Formula, Symmetry, System, Method, Remark, Computed smallest direct gap [eV], experimental value
Mg4SeTe3, P3m1, -, HSE06@PBE, -, 2.887, -
Rb2KScF6, I4/m, -, DFT-LDA, -, 6.944, -
LaScNb2O8, "I-4, no. 82", +1.5% uniaxial deformation along [001], DFT (PBE), -, 3.505, -
zinc blende GaSb, -, -, DFT (PBEsol), doubtful: the gap is so narrow that the bands may be crossed or inverted, 0.065, "band gap 0.72 eV (sphalerite, at Γ)"
cubic BaTiO3, -, -, GW (G₀W₀@PBE), -, 3.173, "band gap 3.41 eV (thermal gap from high-temperature equilibrium conductivity (above 600 C), conductivity minimum vs PO2)"
KInOS, "Pmm2, no. 25", -, HSE06 hybrid DFT, -, 1.438, -
MgSn5O6, "P4mm, no. 99", -, HSE06@PBE, -, 2.135, -
In2SeS, P-3m1, -0.5% biaxial strain in the (0001) plane, PBE+D3(BJ), -, 0.671, -
AlB3Sb4, "Amm2, no. 38", -, optB86b-vdW, doubtful: the gap is so narrow that the bands may be crossed or inverted, 0.310, -
ZrBr2, -, "sheet, in the ZrI2 lattice", HSE06@PBE, -, 0.886, -
Sn2Ge2SSe3, "Pm, no. 6", (001)-plane biaxial strain: +1.6%, PBE0, -, 1.976, -
InGa2P3, R3, at 3 GPa, revPBE, -, 0.987, -
CPH6F, -, sheet, PBE+D3, doubtful, 5.644, -
rhombohedral Al4C3, "R-3m, no. 166", -, HSE06 hybrid DFT, -, 2.934, -
low quartz (SiO2), -, (0001)-plane biaxial strain: +1.5%, HSE06+D3(BJ), -, 7.662, "unstrained SiO2 (P42/mnm): optical gap 8.75 eV (single crystal, 290 K, optical absorption threshold)"
Ga2AlAs3, "P3m1, no. 156", -, revPBE, -, 0.595, -
HfGeSi4N8, Pm, -1.2% biaxial strain in the (001) plane, HSE06@PBE, -, 4.109, -
Ba3O2Se, I4/mmm, on the lattice of Ba3O2S, PW91, -, 1.712, -
GaAl5N6, "P-6m2, no. 187", -, HSE06 hybrid DFT, -, 4.069, -
In2Ga2Se3Te, "P3m1, no. 156", (0001)-plane biaxial strain: -0.8%, PBE+D3(BJ), -, 0.379, -
In3P2As, P3m1, +1.5% biaxial strain in the (0001) plane, GW (G₀W₀@PBE), -, 0.708, -
Sc3Y2N5, "Immm, no. 71", -, HSE06 hybrid DFT, -, 1.492, -
Ga3AsP2O12, "C2, no. 5", (100)-plane biaxial strain: +0.8%, HSE06@PBE, -, 6.027, -
CdSiO3, "Pmn2_1, no. 31", -, DFT (PBE), -, 1.779, "CdSiO3 (P21/c): band gap 5.1 eV (powder, 10 K, synchrotron UV-VUV luminescence excitation edge)"
Al2PAs, "R3m, no. 160", (0001)-plane biaxial strain: +1%, DFT (PBEsol), -, 2.039, -
HfZrGe2O8, "I-4, no. 82", (001)-plane biaxial strain: -4.5%, HSE06@PBE, -, 6.580, -
InGaS3, "C2/m, no. 12", -, r2SCAN meta-GGA, -, 1.339, InGaS3 (P61): band gap 2.73 eV (imaging spectroscopic ellipsometry)
BaCaTi2O6, "P4/mmm, no. 123", -, GLLB-SC, -, 4.072, -
BaSc2ZrO6, "P4/mmm, no. 123", -, r2SCAN meta-GGA, -, 1.695, -
wurtzite InSb, -, -, PBE0, -, 0.857, "InSb (cubic, F-43m): band gap 0.18 eV (300 K)"
WSe3, "P4/mbm, no. 127", (001)-plane biaxial strain: +0.75%, HSE06@PBE, -, 1.213, -
orthorhombic perovskite RbNbO3, -, -, PW91, -, 3.004, -